Simulation summary

- Pb2Cd3ZnSe6 (P4/mmm, #123): TPSS density of states within about 0.4 eV of the Fermi energy 0.176 states/eV per atom
- Hf2VTaSi4 (Pmmm, #47): PET-MAD-S 1.6 (machine-learned potential) volume per atom 15.9 Å³ per atom
- CdZnSe2 (P3m1, #156): PBEsol reciprocal of the direction-averaged inverse hole effective mass 0.195 m₀, G_VRH 19.66 GPa, modulus of elasticity (Hill average) 52.85 GPa, C11 80.92 GPa, C12 44.14 GPa
- Cr2WHfN4 (P3m1, #156), -2% biaxial strain in the (0001) plane: PBEsol (remark: doubtful) εzz (z normal to the (0001) plane) 1.055 %
- NaYOS (Pmm2, #25): PBEsol effective mass of electrons 0.44 m₀
- SnZnO2 (P2_1/m, #11): SevenNet-l3i5+D3(BJ) (machine-learned potential) (remark: without LO-TO splitting) highest-frequency Γ mode without LO–TO splitting 515 cm^-1
- RhAl (Pm-3m, #221), on the lattice of NiAl: revPBE density of states within about 0.2 eV of the Fermi energy 0.202 states/eV per atom, mean carrier speed at the Fermi energy 6.800 10⁵ m/s
- GeTiO3 (Pm-3m, #221): RPBE effective mass of electrons 0.29 m₀
- VP2O7 (P2_1/c, #14), -2.4% biaxial strain in the (001) plane: PBEsol (remark: doubtful) density of states within about 0.4 eV of the Fermi energy 0.317 states/eV per atom, spin polarization P close to the Fermi level 99.64 %
- InGaNAs (R3m): PBEsol density of states within about 0.2 eV of the Fermi energy 0.304 states/eV per atom
- Bi2Sb2SeTe5, sheet, +3% uniaxial strain along a shortest lattice vector, other dimensions held: PBEsol electron affinity χ 4.76 eV
- C38-type MnAlGe: LDA calculated E_gap 0.00 eV; vs measured: band gap = 0 eV (metallic, no gap)
- WGe2 (I4/mmm): PBE density of states within about 0.2 eV of the Fermi energy 0.297 states/eV per atom, mean carrier speed at the Fermi energy 4.593 10⁵ m/s
- Mg2Zn3O5 (Imm2, #44), -3% biaxial strain in the (010) plane: r2SCAN calculated direct gap Eg,dir 1.953 eV; vs measured: Zn0.6Mg0.4O (alloy, wurtzite, P63mc): optical gap = 4.35 eV (film, 298 K, direct-gap plot, excitonic edge, barrier layer, optical transmittance)
- B1 NaH, +2% biaxial strain in the (001) plane: PET-OMat-S (machine-learned potential) wavenumber of the lowest-lying optical phonon at the Brillouin zone centre (negative if imaginary) 417.3 cm^-1
- TaNiGe2Si2 (F222), on the lattice of VNiGe2Si2: LDA density of states within about 0.2 eV of the Fermi energy 0.572 states/eV per atom
- CaSrO4 (C2/m): MACE-MPA-0+D3(BJ) (machine-learned potential) G_VRH 31.39 GPa, modulus of elasticity (Hill average) 84.45 GPa, maximum zone-centre phonon frequency ω_max of the modelled cell 828.3 cm^-1, Hill-averaged Poisson ratio 0.345, longitudinal sound velocity vl (polycrystalline) 5.897 km/s, transverse sound velocity vt of the polycrystalline aggregate 2.868 km/s
- RuCoNiSi6 (P3m1, #156), -1.5% biaxial strain in the (0001) plane: PET-OMat-S (machine-learned potential) E_strain 2.737 meV atom⁻¹, ⟨σ∥⟩ (tension positive) -2.225 GPa
- Pd3NiGe2Si2 (Pm, #6), +2% biaxial strain in the (001) plane: MACE-MPA-0 (machine-learned potential) volume per atom 15.2 Å³ per atom
- antiperovskite Co4N, spins alternating (111) planes: PBEsol calculated E_gap 0.00 eV
- BaAl2ZrO6 (P2_1/m, #11), at 3 GPa: PBEsol unit cell dimension a 5.284 Å, lattice constant b 9.480 Å, lattice constant c 5.329 Å, volumetric mass density 4.709 g/cc, avg. NN distance rNN 1.862 Å, minimum first-shell coordination distance d_min of O 1.732 Å
- NbSi7C8 (P3m1, #156): LDA volumetric mass density 3.761 g/cc, avg. NN distance rNN 1.892 Å, unit cell dimension a 3.089 Å, lattice constant c 20.61 Å, average nearest-neighbor distance at the 4-coordinate Nb site 2.055 Å
- Ti4CoGe7 (I-4m2, #119): PBE volume per atom 15.8 Å³ per atom
- In2Al2As3P (Pm, #6): r2SCAN G_VRH 37.61 GPa, modulus of elasticity (Hill average) 95.50 GPa, Hill-averaged Poisson ratio 0.270, Vickers hardness predicted by an empirical model 5.679 GPa, longitudinal sound velocity vl (polycrystalline) 5.138 km/s